r²SCAN+U gives berdesinskiite (TiV₂O₅) a cell volume per atom of 10.5 Å^3/atom. HSE predicts that Ca₃GaAs₃ (Pnma, #62) has a cell volume per atom of 24.7 Å^3/atom. r²SCAN predicts that ScNbRu₂ (Fm3̄m, #225) has a cell volume per atom of 15.9 Å^3/atom. r²SCAN predicts that LaCu₄Al₆ (P6̄m2, #187) has a cell volume per atom of 15.8 Å^3/atom. r²SCAN gives TaP2 (C2/m) a cell volume per atom of 15.9 Å^3/atom. r²SCAN+U predicts that Ni₇CrTa₁₆O₄₈ (C2/m, #12) has a cell volume per atom of 11.3 Å^3/atom. r²SCAN predicts that TcPd₂ (Immm, #71) has a cell volume per atom of 14.6 Å^3/atom. r²SCAN+rVV10 gives SrRu₂Sb₂ (I4/mmm, #139) a cell volume per atom of 22.4 Å^3/atom. r²SCANh gives Be₈Cd₇SnGe₁₆P₃₂ (I4̄, #82) (ISPIN = 1) a cell volume per atom of 19.8 Å^3/atom. HSE predicts that Cu₂ZnSiTeSe₃ (Cm, #8) has a cell volume per atom of 22.8 Å^3/atom. r²SCANh predicts that Sr₁₅SnGe₁₆O₄₈ (I4mm, #107) has a cell volume per atom of 10.9 Å^3/atom. As measured, Ba2CaWO6 (I4/m) has a volume of 14.81 Å³/atom (diffraction). r²SCAN+U gives cubic barium calcium tungstate a cell volume per atom of 14.9 Å^3/atom.